the strontium tantalum oxide SrTa7O9 (P4/mmm) was studied in DFT-PBEsol, where its formation energy equals -2.36 eV per atom. Al3 As2 Ga3 Sb4 (P3m1) was studied in r2SCAN+rVV10 (remark: doubtful: it includes the strain energy of another functional's geometry), where its formation energy equals -0.28 eV per atom. Within DFT (r2SCAN), Gd1 Ge1 La1 N2 O2 (P3m1) is found to have a formation energy of -1.95 eV per atom. Within DFT-PBEsol, the Sc-Zr-Au-Al compound ScZr2Au3Al3 (Amm2) is found to have a formation energy of -0.73 eV per atom. the V-Ni compound V3Ni2 (C2/c) was studied in DFT-PBEsol, where its formation energy equals -0.07 eV per atom. Within MACE-MPA-0 (machine-learned potential), the strontium gold tin selenide SrAu2SnSe4 (I222) (remark: doubtful: it relaxed to a cell whose proportions differ from the given one's by over 8%) is found to have a formation energy of -0.67 eV per atom. Within DFT (r2SCAN), the strontium hafnium molybdenum oxide Sr2HfMoO6 (Fm-3m) (remark: doubtful: a missing or small moment may come from starting with too little spin, or none) is found to have a formation energy of -3.13 eV per atom. Cs2 Mg1 Se3 Si1 Te1 (Cm) was studied in PBEsol+SOC (remark: doubtful: it includes the strain energy of another functional's geometry), where its formation energy equals -0.93 eV per atom. Within DFT (r2SCAN), the Mo-Co compound MoCo3 (R-3m) is found to have a formation energy of 0.12 eV per atom. In the lab, MoCo3 (P63/mmc) shows a formation enthalpy of -21.2 kJ/mol (298 K, solid-electrolyte emf data). ordered GaP0.25As0.25Sb0.5 (Amm2) was studied in SevenNet-0 (machine-learned potential), where its formation energy equals -0.22 eV per atom. Within MACE-MPA-0 (machine-learned potential), the Sc-Nb compound ScNb4 (C2/m) is found to have a formation energy of 0.07 eV per atom. Within DFT (r2SCAN), the Ta-Nb-Al compound Ta3Nb2Al6 (Cmmm) is found to have a formation energy of -0.25 eV per atom.